DFT results

Formula; Symmetry; Case; lab value; Method; Remark; Computed band gap [eV]
Cd3SSeTe; P3m1; -; -; HSE06; -; 0.81
InGa3P3Sb; P1; -; -; r²SCAN; -; 0.81
ditantalum silicide (Ta2Si); I4/mcm; -; band gap 0 eV (metallic, no gap); PBE; -; 0.00
silicon nitride (Si3N4); -; (0001) slab, ~7 Å thick; -; r²SCAN; -; 2.36
LaCuSb2; P4/nmm; -; band gap 0 eV (a metal, no gap); PBE; -; 0.00
ZrSiC2; P6_3mc; -; -; HSE06; -; 1.58
Ge3SSeTe; P3m1; (11-20)-oriented surface, slab thickness = 9.9 Å; -; r²SCAN; doubtful: the cells may differ in a second way, such as a distortion that only some of them made, so their differences needn't come from the stated change; 0.61
MgCdZn2O4; Amm2; -; -; HSE06@PBE; -; 2.28
WC-type chromium monocarbide; -; -; -; optB88-vdW; -; 0.00
titanium dioxide (TiO2); P6_222; (11-20)-oriented surface, slab thickness = 6.7 Å; bulk TiO2 (anatase, I41/amd): band gap 3.26 eV; HSE06; -; 4.26
PdSeS; P212121; (100) surface, 8.4 Å film; bulk PdSeS (PdS2 type): band gap 0.65 eV; HSE06; doubtful: the step to a band edge, which was taken from another method's bands, may not hold here; 0.17
Ru3Co; Imm2; (100)-oriented surface, slab thickness = 5.3 Å; -; PBE; -; 0.00